Computed values

PBEsol predicts that rhombohedral Ba2SSe (space group R-3m) has a cell volume per atom of 33.6 Å³ per atom. PET-OMAD-S+D3(BJ) (machine-learned potential) predicts that tetragonal CaMgTe2 (space group P4/mmm) has a softest optical mode frequency at q = 0 (negative if unstable) of 37.87 1/cm. PBEsol predicts that VSi2 (space group Fddd) (-1.5% biaxial strain in the (100) plane) has a cell volume per atom of 12.1 Å³ per atom. When unstrained VSi2 (P6422) is measured, the volume is 12.82 Å³/atom (diffraction). r2SCAN predicts that tetragonal CuAgSrGe2 (space group I-4m2) has a density of electronic states g(E) within roughly 0.2 eV on either side of the Fermi level of 0.306 states/eV per atom, a directionally averaged bare plasma frequency of 5.586 eV, an in-plane Drude plasma frequency of 5.054 eV, an unscreened plasma frequency along c of 6.522 eV, a direction-averaged ρλ of 14.20 10⁻¹⁶ Ω m² and a (ρλ)_ab of 16.81 10⁻¹⁶ Ω m². SevenNet-l3i5 (machine-learned potential) gives cubic Cd2AgSc (space group Fm-3m) ((111) biaxial strain, ε = -0.8%) a softest optical mode frequency at q = 0 (negative if unstable) of 85.74 1/cm. HSE06 gives monoclinic Cd2Si2P3Sb (space group C2) a cell volume per atom of 23.2 Å³ per atom. PBEsol+SOC predicts that hexagonal ScHfB4 (space group P6/mmm) (periodic 1/1 multilayer) has a density of electronic states g(E) within roughly 0.4 eV on either side of the Fermi level of 0.217 states/eV per atom. PBEsol gives trigonal Bi2CeAg3 (space group P-3m1) a density of electronic states g(E) within roughly 0.2 eV on either side of the Fermi level of 1.723 states/eV per atom, a spin polarization near the Fermi level of 92.48 % and a maximum spin magnetic moment on a single atom of 0.896 Bohr magnetons. r2SCAN+D3(BJ) gives gray Se ((10-10) biaxial strain, ε = -1.5%) an E(ε) − E(0) of 1.772 meV/atom and an average in-plane stress (tensile positive) of -0.685 GPa. HSE06+D3(BJ) gives HfZr2S6 (space group P-31m) a calculated Eg (direct) of 2.288 eV. PBEsol predicts that tetragonal AgPd2V (space group I4/mmm) (in the unit cell of VPd2Cu) has an average nearest-neighbor distance of 2.650 angstrom and a mean distance between the silver site and the 12 closest atoms of 2.662 angstrom. PET-OMAD-S (machine-learned potential) predicts that orthorhombic Bi2La3S (space group Immm) has a softest optical mode frequency at q = 0 (negative if unstable) of 42.90 1/cm.